r²SCAN run on Cu (Fm-3m), cleavage through a sheet of Pd on Cu sites in the (111) plane, 4.52 Pd per nm² or 1 per 4 primitive cells of the plane, neutral cell, cut between atomic planes 2.06 Å apart, with Pd on the relaxed surface after cleaving finished: E_vac − EF (of the face with Pd) = 4.9 eV
LDA on rescaled PBEsol geometries run on Ta (Im-3m), (4 3 -1) surface, unreconstructed, vicinal to (110) (remark: not checked against measurements) finished: E_vac − EF = 4.5 eV
RPBE//rev-vdW-DF2 run on titanium trialuminide (Al3Ti) (I4/mmm), (213)-oriented surface, outer planes as cut: Al/Ti/Al/Al at depths of 0.0/0.4/0.7/1.1 Å, axes: 3.8 × 3.8 × 8.6 Å (remark: not checked against measurements) finished: E_vac − EF = 4.0 eV
r2SCAN+rVV10//rev-vdW-DF2 run on Rh2Si(110) surface (Pnma), outer planes as cut: Rh/Rh/Rh/Si at depths of 0.0/0.2/0.6/0.8 Å, axes: 5.5 × 3.9 × 7.4 Å (remark: not checked against measurements) finished: E_vac − EF = 4.7 eV
optB88-vdW//rev-vdW-DF2 run on CuAl(001) surface (C2/m), outer planes as cut: Al/Al/Al/Cu at depths of 0.0/0.2/0.4/1.7 Å, axes: 12.1 × 4.1 × 6.9 Å (remark: not checked against measurements) finished: E_vac − EF = 4.6 eV
RPBE run on Bi-doped Ru(0001) with 0.25 ML Bi substituted in the surface layer (remark: the clean slab's structure differs between functionals; the added element's arrangement is assumed) finished: E_vac − EF = 3.9 eV
rev-vdW-DF2 run on rhodium monosilicide (RhSi) (Pnma), (102)-oriented surface, outer planes as cut: Si/Rh/Rh/Si at depths of 0.0/0.6/1.1/1.7 Å, axes: 5.6 × 3.1 × 6.4 Å (remark: not checked against measurements) finished: E_vac − EF = 5.0 eV
r2SCAN+rVV10 run on Au(111) under 1.5% of biaxial compression finished: E_vac − EF = 5.2 eV
RPBE on rescaled PBEsol geometries run on Rh (Fm-3m), (501) surface, unreconstructed, vicinal to (100) (remark: not checked against measurements) finished: E_vac − EF = 4.7 eV; vs measured: Rh (Fm-3m): work function 4.98 eV (thermionic)
RPBE on r2SCAN+rVV10 geometries run on TiN(111), with a full layer of O in the places of the next N (remark: an idealized termination) finished: E_vac − EF = 5.4 eV
RPBE//rev-vdW-DF2 run on vanadium trialuminide (VAl3) (I4/mmm), (103)-oriented surface, outer planes as cut: V/Al/Al/Al at depths of 0.0/0.6/1.1/1.7 Å, axes: 3.8 × 3.8 × 8.3 Å (remark: not checked against measurements) finished: E_vac − EF = 3.6 eV
r²SCAN run on molybdenum monophosphide (MoP) (P-6m2), (0001)-oriented surface, WC-type structure, 15.9 Å slab, with a stepped cut in a cell of 3.24 × 5.60 Å finished: E_vac − EF = 5.5 eV
LDA on rescaled PBEsol geometries run on nickel monoaluminide (NiAl) (Pm-3m), (210)-oriented surface, unreconstructed stepped surface with (110) terraces, edge termination ranked second in stability by PBEsol at midpoint chemical potentials, minimum coordination number 8 (on Ni), Al-deficient by 0.5 atoms per period vs. bulk and terraces (remark: not checked against measurements) finished: E_vac − EF = 4.9 eV; vs measured: NiAl (Pm-3m): work function 4.8 eV (single crystal, (110) face)
rev-vdW-DF2 run on ZrAl3 (I4/mmm), (101) surface, outer planes as cut: Al/Al/Zr/Al at depths of 0.0/0.5/1.0/1.5 Å, axes: 4.0 × 4.0 × 17.3 Å (remark: not checked against measurements) finished: E_vac − EF = 4.2 eV; vs measured: ZrAl3 (phase not stated): work function 3.31 eV (1400 K, approximate)
RPBE run on Sn-doped Mo(110) with 0.25 ML Sn substituted in the surface layer (remark: the added element's arrangement is assumed) finished: E_vac − EF = 4.3 eV
optB88-vdW//rev-vdW-DF2 run on platinum monosilicide (PtSi) (Pnma), (201)-oriented surface, outer planes as cut: Pt/Si/Pt/Si at depths of 0.0/0.1/0.3/0.6 Å, axes: 5.7 × 3.6 × 6.0 Å (remark: not checked against measurements) finished: E_vac − EF = 5.3 eV; vs measured: PtSi (Pnma): work function 4.97 eV